vdW-DF2 run on francium silver sulfide FrAg₃S₂ (P3̄m1, trigonal) (remark: doubtful: it relaxed to a cell whose proportions differ from the given one's by over 8%) finished: me* = 0.72 m_e
HSE06 run on yttrium cobalt boride YCo₂B₂ (I4/mmm, tetragonal) finished: calculated E_gap = 0.00 eV
rev-vdW-DF2 run on ZrTe₂ (zirconium ditelluride) (P6₃/mmc, hexagonal) finished: E_form = -0.78 eV/atom; vs measured: ZrTe2 (P-3m1): formation enthalpy -294.1 kJ/mol (powder, 298.15 K, fluorine combustion calorimetry)
MACE-MPA-0 (machine-learned potential) run on Mn2SSe (I41/amd) (remark: not the ground state) finished: mean atomic volume = 18.7 Å3/atom
LDA run on ZrMo2O8 (P-3m1), at 6 GPa finished: me* = 0.84 m_e
SevenNet-0 (machine-learned potential) run on La2Y2Ge2O (I4/mmm) finished: lowest zone-center optical phonon frequency (negative if imaginary) = -65.90 cm⁻¹
M06-SX run on MgRuIrSn intermetallic (F4̄3m, cubic) finished: density of states within about 0.2 eV of the Fermi energy = 0.196 states/eV per atom, average vF = 12.33 10⁵ m/s
MACE-MPA-0 (machine-learned potential) run on BaAg2SiS3Se (Cmc21) finished: highest Γ-point phonon frequency of the simulation cell = 484.1 cm⁻¹, energy relative to the Cm ordering = -0.209 meV atom⁻¹
r2SCAN run on SbGaO₃ (Pnma, orthorhombic), on the lattice of SbInO3 finished: median of the optical transition energies = 6.450 eV
r2SCAN+D3(BJ) run on SiS2 (Pa-3) finished: E_form = -0.30 eV/atom; vs measured: SiS2 (Ibam): formation enthalpy -250 kJ/mol (298 K, thermochemical tables)
mTASK run on ScAl6GaP8 (P3m1) finished: calculated E_gap = 2.15 eV
HSEsol run on AuAg₃ intermetallic (Pmm2, orthorhombic) (remark: doubtful) finished: density of states within about 0.2 eV of the Fermi energy = 0.249 states/eV per atom, average vF = 13.60 10⁵ m/s
rVV10 run on Fe₃S₄ (iron(II,III) sulfide) (R3̄m, rhombohedral) finished: E_form = -0.33 eV/atom
r2SCAN+D3(BJ) run on CaSnO₃ (calcium stannate) (P4/mbm, tetragonal) finished: strong-absorption edge at α = 10 × 10⁴ cm⁻¹ = 4.427 eV, power reflection coefficient at 589 nm = 11.00 %, refractive index at 589 nm = 1.992, imaginary refractive index (589 nm) = 0.000, refractive index at 193 nm = 2.430, imaginary refractive index (193 nm) = 0.439
WC run on Mg₃Y₃PtCu₂ intermetallic (P6̄2m, hexagonal), at 2 GPa finished: density of states within about 0.2 eV of the Fermi energy = 0.996 states/eV per atom
PBEsol run on Ta2Mo3 (C2/m) finished: calculated E_gap = 0.00 eV
r2SCAN+D3(BJ) run on copper zinc gallium oxide CuZnGaO₃ (P3m1, trigonal) finished: E_form = -1.34 eV/atom
HSE06 run on TlNbOBr4 (C2) finished: calculated direct band gap = 2.123 eV
HSE06 run on calcium aluminum bismuth oxide Ca₂AlBiO₆ (I4/m, tetragonal) finished: mean atomic volume = 11.7 Å3/atom
PBEsol run on lithium calcium lead chloride Li₂CaPbCl₆ (R3, rhombohedral) finished: E_form = -1.82 eV/atom
vdW-DF3-opt1 run on vacancy-ordered double perovskite Cs2PtCl6 (Fm-3m), +1.6% uniaxial strain along [110] finished: mean atomic volume = 28.3 Å3/atom; vs measured: unstrained Cs2PtCl6 (Fm-3m): volume 29.35 Å³/atom (diffraction)
HSE06 run on TaRb₂Br₂I₄ (I4/mmm, tetragonal) (remark: doubtful: a missing or small moment may come from starting with too little spin, or none) finished: density of states within about 0.2 eV of the Fermi energy = 0.424 states/eV per atom
GW (G0W0 from PBEsol) run on hexagonal WO3 (P6/mmm) finished: calculated E_gap = 1.35 eV; vs measured: WO3 (hexagonal, P6/mmm): optical gap 3.17 eV (nanostructure, hydrothermal nanosheet film grown with 20% ethanol, UV-Vis Tauc plot)
r2SCAN run on Ca2CoCuO4 (Immm), Immm order with 50% unlike pairs (remark: doubtful) finished: energy relative to the Cmmm ordering = 4.870 meV atom⁻¹